As measured, CsYCdSe3 (Cmcm) has a = 4.239, b = 15.819, c = 11.064 Å (153 K, diffraction, on the paper's own axes). At the revPBE+D3 level, orthorhombic cesium yttrium cadmium selenide CsYCdSe₃ (Cmcm, No. 63) shows a cell parameter a of 4.208 Å, a unit cell dimension b of 15.935 Å and a c lattice constant of 11.005 Å.
At the r²SCAN+D4 level, hexagonal platinum boride Pt₂B (P6₃/mmc, No. 194) shows a cell parameter a of 2.918 Å and a c lattice constant of 10.309 Å.